{"compound": "B2NP", "space_group": "R3m", "system": "(11-20) facet, slab thickness = 7.2 Å", "method": "LDA", "remark": "doubtful: the gap is so narrow that the bands may be crossed or inverted", "calculated bandgap [eV]": 0.09}
{"compound": "Fe2CaPAs", "space_group": "I4mm", "system": "neutral Va_{Fe} center, simulation box of 25 atoms", "method": "PBE", "avg. 1NN radial relaxation around the defect (+ outward, − inward) [Å]": -0.125, "largest displacement of a host atom [Å]": 0.200}
{"compound": "Ta2HfSrO8", "space_group": "Cm", "method": "PBE", "calculated bandgap [eV]": 3.34}
{"compound": "Ta2C", "system": "(10-10) thin film, ≈8 Å thick, Ta → Nb substitution at the outermost Ta sites", "method": "LDA", "work function [eV]": 2.98}
{"compound": "GaN", "system": "neutral Va_{Ga} center, simulation box of 36 atoms", "method": "PBE", "largest on-site spin moment [μB]": 0.450}
{"compound": "ordered SnS0.5Se0.5", "space_group": "R-3m", "system": "(11-20) facet, slab thickness = 10.5 Å", "method": "PET-MAD-S 1.6 (machine-learned potential)", "specific surface energy [J/m²]": 0.42}
{"compound": "In3AlGa2S3Se3", "system": "sheet", "method": "PBEsol", "calculated largest energy gap near the Fermi level [eV]": 1.350, "calculated energy gap between occupied and unoccupied states [eV]": 1.350}
{"compound": "3C-SiC", "space_group": "F-43m", "system": "(110) facet, H-terminated 15.4 Å slab", "method": "HSE06@PBE", "ionization potential (IP) [eV]": 5.67}
{"compound": "Co", "space_group": "Fm-3m", "system": "(001) surface, 15.7 Å film", "method": "PBEsol", "⟨d_NN⟩ [Å]": 2.437, "slab thickness d between the centres of the outermost atoms [Å]": 13.80, "shortest interatomic distance d_min [Å]": 2.413}
{"compound": "CuAl", "space_group": "P4/mmm", "system": "(110) facet, slab thickness = 11.8 Å", "method": "LDA", "work function [eV]": 4.70}
{"compound": "HfTiN2", "space_group": "P-3m1", "system": "(10-10) surface, 8.0 Å film", "method": "PBE", "⟨d_NN⟩ [Å]": 2.145, "slab thickness d between the centres of the outermost atoms [Å]": 6.556, "shortest interatomic distance d_min [Å]": 2.078}
{"compound": "Ge7C", "space_group": "P-43m", "system": "neutral Va_{C} center, simulation box of 32 atoms", "method": "PBEsol", "density of states within about 0.4 eV of the Fermi energy [states/eV per atom]": 0.289}
{"compound": "Fe3Mn2", "space_group": "Immm", "method": "MEAM (force field)", "bulk modulus K [GPa]": 149, "measured": "Fe3Mn2 (alloy, Fm-3m): bulk modulus = 123 GPa (293 K, ultrasonic pulse-echo overlap)"}
{"compound": "BiTeCl", "space_group": "P63mc", "system": "sheet, 3 layers", "method": "RPBE+D3", "remark": "doubtful", "electron affinity (EA) [eV]": 6.49}
{"compound": "TiNbCN", "space_group": "R3m", "system": "(11-20) surface, 7.7 Å film", "method": "PBE", "density of states within about 0.2 eV of the Fermi energy [states/eV per atom]": 0.462}
{"compound": "ordered Hf0.5Zr0.5Si", "space_group": "P2_1/m", "system": "(100) facet, slab thickness = 5.3 Å", "method": "r2SCAN", "work function [eV]": 3.73}
{"compound": "BiSb3Se2S2Te2", "system": "nanosheet", "method": "r2SCAN", "ionization potential (IP) [eV]": 5.96}
{"compound": "ordered Mg0.5Cd0.5SnO3", "space_group": "R3", "system": "Cu_{Mg} center, on 1 of 4 sublattice sites", "method": "PET-OMat-S (machine-learned potential)", "substitutional energy [eV]": 5.25}
{"compound": "ordered Sn0.25Si0.75", "space_group": "P2/m", "system": "(100) facet, H-terminated 11.4 Å slab", "method": "r2SCAN", "ionization potential (IP) [eV]": 4.58}
{"compound": "Pd2CaAs2", "space_group": "I4/mmm", "system": "(100) facet, slab thickness = 4.3 Å", "method": "PBEsol", "work function [eV]": 4.20}
{"compound": "GaAgNBr", "space_group": "R3m", "system": "(11-20) facet, slab thickness = 5.0 Å", "method": "PBEsol", "electron affinity (EA) [eV]": 4.84}
{"compound": "sillimanite (Al2SiO5)", "system": "Zn_{Al} center (6-fold site), on 1 of 8 sublattice sites", "method": "PBEsol", "total magnetic moment per cell [μB]": 0.990, "largest on-site spin moment [μB]": 0.162}
{"compound": "GaInScN3", "space_group": "P2_1/m", "method": "PET-OMAD-S (machine-learned potential)", "enthalpy of formation [eV per atom]": -0.66}
{"compound": "ordered W0.5Mo0.5", "space_group": "Cmmm", "method": "PBE", "density of states within about 0.2 eV of the Fermi energy [states/eV per atom]": 0.566}